Simulation summary

| formula | space group | functional | c$_{33}$ [GPa] | c$_{44}$ [GPa] | c$_{66}$ [GPa] | experimental value |
|---|---|---|---|---|---|---|
| Ca(OH)2 | P-3m1 | rVV10 | 53.0 | 13.4 | 35.7 | C33 33.6 GPa (single crystal, Brillouin scattering), C44 12 GPa (single crystal, Brillouin scattering), C66 31.55 GPa (portlandite) |
| 3R-AgGaO$_{2}$ | - | revPBE+D3 | 414 | 11.1 | 77.3 | - |